{"formula": "orthorhombic SeSn", "sg": "Pnma, no. 62", "case": "under +2.25% shear between [010] and [100]", "xc": "r2SCANh", "remark": "doubtful: the cell may not be fully relaxed", "calculated smallest direct gap [eV]": 1.557, "experiment": "unstrained SeSn (orthorhombic layered Pmcn, Pnma): smallest direct gap 1.05 eV (300 K, polarised white-light reflection/transmission)"}
{"formula": "PbS4Sc2", "sg": "R-3m, no. 166", "xc": "r2SCAN+rVV10", "volume [Å³/atom]": 22.7, "experiment": "PbS4Sc2 (Pnma): volume 21.40 Å³/atom (diffraction)"}
{"formula": "CdPbS3Sn", "sg": "P3m1, no. 156", "case": "biaxially strained by -1.5% in the (0001) plane", "xc": "HISS", "remark": "without LO-TO splitting", "top optical phonon [cm-1]": 267}
{"formula": "AgPdH3", "sg": "P63/mmc", "xc": "r²SCAN", "volume [Å³/atom]": 9.8}
{"formula": "In3GaPSb3", "sg": "Pm", "xc": "PBEsol", "volume [Å³/atom]": 30.7}
{"formula": "TaMo2", "sg": "Fd-3m", "xc": "SOGGA", "lowest optical phonon at the zone centre (negative if imaginary) [cm⁻¹]": 112.3}
{"formula": "AuZnZr", "sg": "I4mm, no. 107", "xc": "PBEsol", "resistivity times mean free path, ρλ (mean over directions) [10⁻¹⁶ Ω m²]": 8.825, "resistivity times mean free path, ρλ (in the basal plane) [10⁻¹⁶ Ω m²]": 7.769, "resistivity times mean free path, ρλ (along c) [10⁻¹⁶ Ω m²]": 12.12, "Poisson's ratio (Hill average)": 0.380}
{"formula": "Al5As5InP", "sg": "Pmm2, no. 25", "case": "at 8 GPa", "xc": "HSE06", "calculated smallest direct gap [eV]": 1.925}